DFT-r2SCAN gives Ba2BiNbO6 [Amm2] a formation energy of -2.65 eV atom⁻¹. DFT-PBE gives RuRhCo2 [C2/m] (-1% biaxial strain in the (100) plane) a D(E) averaged from about 0.2 eV below to about 0.2 eV above E<sub>F</sub> of 1.496 states/eV per atom, a mean carrier speed at the Fermi energy of 3.061 10⁵ m/s, a spin polarisation near the Fermi level of -13.04 %, a maximum local spin moment of 1.332 μ_B, a ΔE vs. the undeformed cell of 4.426 meV per atom and a direction-averaged in-plane stress σ<sub>ip</sub> (positive for tension) of -5.592 GPa. DFT-r2SCAN gives CoAgAl<sub>2</sub> [No. 123] (+2% uniaxial strain along [001]) a volume of 13.9 Å^3/atom. HSE06+D3(BJ) predicts that CdHgZnSe<sub>3</sub> [No. 156] has a calculated energy gap of 0.78 eV. RPBE gives Co3S4 [Fd-3m] a lowest zone-center optical phonon frequency (negative if imaginary) of 121.0 cm-1. DFT-PBE predicts that KNi<sub>2</sub>In<sub>9</sub> [No. 191] has a volume of 24.9 Å^3/atom. In the lab, it shows a volume of 23.64 Å³/atom (293 K, diffraction). PET-OMat-S (machine-learned potential) gives Co3NiSi8 [Pm-3m] (-1% uniaxial strain along [110]) a ΔE vs. the undeformed cell of 0.652 meV per atom and a σ (uniaxial, tension positive) of -1.685 GPa. DFT-PBE predicts that CdMnTe<sub>2</sub> [No. 65] (+1% biaxial strain in the (100) plane) has a cell length a of 8.510 angstrom, a b-axis lattice constant of 12.08 angstrom, a c-axis length of 4.159 angstrom, a mass density of 6.564 g cm⁻³, a mean nearest-neighbour distance of 2.975 angstrom and a minimum distance from Mn to its nearest neighbors of 2.974 angstrom. HSE06@PBE gives ordered AlP<sub>0.2</sub>As<sub>0.8</sub> [No. 82] (-1.5% biaxial strain in the (001) plane) a calculated min. direct gap of 2.389 eV. DFT-PBEsol gives CdCr<sub>2</sub>S<sub>4</sub> thiospinel (spins alternating (001) planes) a mass density of 4.400 g cm⁻³ and a mean nearest-neighbour distance of 2.398 angstrom. Measurements on CdCr2S4 (spinel, Fd-3m) find a density of 4.23 g/cm³. DFT-r2SCAN predicts that rutile-type ZrO2 [P42/mnm] has a bulk modulus of 213 GPa. When ZrO2 (phase not stated) is measured, the bulk modulus is 212 GPa. SevenNet-0 (machine-learned potential) predicts that PtNi<sub>3</sub>GeSi<sub>3</sub> [No. 6] (+1.6% biaxial strain in the (001) plane) has a ΔE vs. the undeformed cell of 3.140 meV per atom and a direction-averaged in-plane stress σ<sub>ip</sub> (positive for tension) of 2.300 GPa. DFT-PBEsol predicts that ZnHg<sub>2</sub>STe<sub>2</sub> [No. 156] has a bulk modulus of 49 GPa. DFT-PBEsol predicts that K<sub>2</sub>SnGeCl<sub>6</sub> [No. 123] (at 8 GPa) has a change in cell volume of -17.77 %. DFT-PBEsol predicts that Mg<sub>7</sub>Sn [No. 187] (on the lattice of Mg7Al) has a mean nearest-neighbour distance of 3.092 angstrom and an average nearest-neighbor distance at the 12-coordinate Sn site of 3.134 angstrom. r2SCAN+D3(BJ) predicts that gamma-CuBr [F-43m] has an electron effective mass of 0.19 m_0. Experimentally, it has an electron mass of 0.2 m_e (zincblende). DFT-PBEsol gives BaCaSi4 [C2221] (+2.25% biaxial strain in the (010) plane, other dimensions held) a D(E) averaged from about 0.4 eV below to about 0.4 eV above E<sub>F</sub> of 0.246 states/eV per atom, a ΔE vs. the undeformed cell of 9.857 meV per atom and a direction-averaged in-plane stress σ<sub>ip</sub> (positive for tension) of 2.951 GPa. DFT-PBE gives MgLaYO<sub>4</sub> [No. 107] a harmonic average of the effective mass of holes over crystal directions of 1.677 m_0. DFT-PBEsol gives ordered Ga<sub>0.5</sub>Al<sub>1.5</sub>O<sub>3</sub> [No. 8] (-0.75% biaxial strain in the (001) plane) a cell length a of 11.87 angstrom, a b-axis lattice constant of 2.938 angstrom, a c-axis length of 5.705 angstrom, a mass density of 4.240 g cm⁻³, a mean nearest-neighbour distance of 1.798 angstrom and a minimum distance from O to its nearest neighbors of 1.760 angstrom. GFN1-xTB (tight binding) gives TiO<sub>2</sub> [No. 152] (+1% uniaxial strain along [11-20]) a calculated energy gap of 3.13 eV. As measured, unstrained TiO2 (phase not stated) has a band gap of 3.2 eV (pure). DFT-PBE gives CoMn<sub>3</sub>Te<sub>4</sub> [No. 12] a net magnetic moment μ of 0.35 μB/atom. rev-vdW-DF2 gives WMo<sub>2</sub> [No. 69] a D(E) averaged from about 0.2 eV below to about 0.2 eV above E<sub>F</sub> of 0.548 states/eV per atom and a mean carrier speed at the Fermi energy of 7.732 10⁵ m/s. DFT (LDA) gives nickeline (NiAs) (at 2.5 GPa) a D(E) averaged from about 0.2 eV below to about 0.2 eV above E<sub>F</sub> of 0.541 states/eV per atom and a mean carrier speed at the Fermi energy of 5.858 10⁵ m/s. DFT-PBEsol predicts that hcp La (started as hcp) has a volume of 34.5 Å^3/atom. As measured, La (Fm-3m) has a volume of 37.30 Å³/atom (diffraction). PBE+D3(BJ) predicts that Hg2MgTe3 [P3m1] (remark: doubtful: the gap is so narrow that the bands may be crossed or inverted) has a calculated min. direct gap of 0.051 eV. rev-vdW-DF2 predicts that ordered Mo<sub>0.5</sub>W<sub>0.5</sub>Te<sub>2</sub> [No. 12] (+1.2% uniaxial strain along [010]) (remark: doubtful) has an electron effective mass of 0.51 m_0. WC predicts that Ru<sub>3</sub>Ni [No. 187] (+2% biaxial strain in the (0001) plane) has a volume of 13.2 Å^3/atom. DFT (LDA) predicts that ZnHgTe2 [R3m] (-2% biaxial strain in the (0001) plane) has a ΔE vs. the undeformed cell of 6.906 meV per atom and a direction-averaged in-plane stress σ<sub>ip</sub> (positive for tension) of -1.844 GPa. SevenNet-0 (machine-learned potential) gives Zr<sub>2</sub>TiN<sub>3</sub> [No. 11] a lowest zone-center optical phonon frequency (negative if imaginary) of 119.5 cm-1. LAK gives Cd<sub>3</sub>HgZn<sub>2</sub>S<sub>6</sub> [No. 8] an electron effective mass of 0.18 m_0. DFT-r2SCAN predicts that Pt<sub>7</sub>Si<sub>4</sub> [No. 44] (at 4 GPa) has a calculated energy gap of 0.00 eV. DFT-r2SCAN predicts that CoV<sub>2</sub>RuO<sub>6</sub> [No. 146] (remark: doubtful) has a volume of 9.9 Å^3/atom.